Simulation summary

| Formula | Space group | Case | Method | Remark | Result | experimental value |
|---|---|---|---|---|---|---|
| Cd3ZnSe3Te | Cm | - | DD-RSH-CAM | - | calculated direct gap E_g,dir 1.727 eV | - |
| NaMnSb | P4/nmm, No. 129 | - | r2SCAN+rVV10 | - | magnetic moment 0.00 μB/atom | - |
| Ba2SrAs2 | P-3m1, No. 164 | - | GLLB-SC | - | effective mass of electrons 0.44 m0 | - |
| ScGaN2 | P3m1, No. 156 | -4.5% [1-100] uniaxial strain, lateral dimensions fixed | PET-MAD-S 1.6 (machine-learned potential) | - | lowest optical-branch frequency at the BZ center (negative for an imaginary mode) 138.0 cm^-1 | - |
| Sb2AlP2As | P-3m1, No. 164 | - | PET-OMat-S (machine-learned potential) | without LO-TO splitting | highest Γ-point phonon frequency 258 cm^-1 | - |
| HfGaAl2 | I4/mmm, No. 139 | - | PBEsol | - | electron-phonon resistivity at 300 K 10.1 uOhm cm | - |
| fcc Ca | - | +3% [111] uniaxial strain, lateral dimensions fixed | MEAM (force field) | - | strain-induced change in total energy 3.612 meV per atom; uniaxial tensile stress (negative in compression) 0.856 GPa | - |
| MgGa2Se4 | Fd-3m | on the lattice of MgSc2Se4 | GW (G0W0@r2SCAN) | - | calculated energy gap 1.34 eV | unstrained MgGa2Se4 (defect chalcopyrite-like, tetragonal, I-4): band gap = 2.96 eV (powder, 300 K, UV-Vis-NIR diffuse reflectance) |